Computed values

Compound, Symmetry, System, Theory, Atomic volume [Å³/atom], observed
WMoSeSTe2, P3m1, -, rev-vdW-DF2, 22.0, -
TaW2Mo3N6, "P3m1, #156", under biaxial strain of -0.75% in the (11-20) plane, DFT-PBEsol, 11.7, -
BaSnPCl, R3m, -, DFT-PBEsol, 30.9, -
Au3Mg, "Pm-3m, #221", -, EAM (force field), 17.6, Au3Mg (Cmcm): volume 16.92 Å³/atom (diffraction)
Tc2Al, "I4/mmm, #139", uniaxially strained by -0.75% along [001], PET-OMAD-S (machine-learned potential), 13.7, -
orthorhombic Ag3Sn, -, under biaxial strain of +0.75% in the (001) plane, PET-OMAD-S (machine-learned potential), 18.2, unstrained Ag3Sn (Pmmn): volume 18.49 Å³/atom (diffraction)
AlBNP, "R3m, #160", -, PBE+D3(BJ), 11.4, -
ScAl3C3, "P63/mmc, #194", under biaxial strain of +0.75% in the (0001) plane, DFT-PBEsol, 11.7, unstrained ScAl3C3 (P63/mmc): volume 11.68 Å³/atom (diffraction)